Computed values

We ran PBEsol+D3(BJ) on sphalerite ZnSe (remark: without LO-TO splitting) and found that its highest zone-center phonon is 227 cm⁻¹. Experiment gives ZnSe (F-43m) a highest zone-centre phonon of 205 cm⁻¹ (zinc blende, powder, 300 K, Raman scattering).

We ran PET-OMat-S+D3(BJ) (machine-learned potential) on ordered InSe0.5S0.5 (R3m) (-0.75% strain applied along the [0001] axis) (remark: without LO-TO splitting) and found that its highest zone-center phonon is 258 cm⁻¹.

We ran DFT (PBEsol) on ordered Si0.5Ge0.5 (Pmma) ((010)-plane biaxial strain: +2%) (remark: without LO-TO splitting) and found that its highest zone-center phonon is 453 cm⁻¹. When Si0.5Ge0.5 (diamond-type random alloy, Fd-3m) is measured, the highest zone-centre phonon is 490 cm⁻¹ (film, 300 K, Raman scattering).

We ran r2SCAN meta-GGA on B1 MgO (under 10 GPa) (remark: without LO-TO splitting) and found that its highest zone-center phonon is 450 cm⁻¹. Experiment gives MgO (rocksalt, Fm-3m) at ambient pressure a highest zone-centre phonon of 396.5 cm⁻¹ (single crystal, 295 K, infrared reflectance).

When ordered Zn3Ga0.5Al1.5O6 (Cm) is calculated with DFT (PBE) (remark: without LO-TO splitting), the highest zone-center phonon is 742 cm⁻¹.

When Zn6S2Se3Te (P3m1) is calculated with Stillinger-Weber (force field) (remark: without LO-TO splitting), the highest zone-center phonon is 430 cm⁻¹.

When CrZr2N3 (I4/mmm) is calculated with MACE-MPA-0 (machine-learned potential) (remark: without LO-TO splitting), the highest zone-center phonon is 569 cm⁻¹.

We ran DFT (PBEsol) on Sn3SSeTe (P3m1) (remark: without LO-TO splitting) and found that its highest zone-center phonon is 191 cm⁻¹.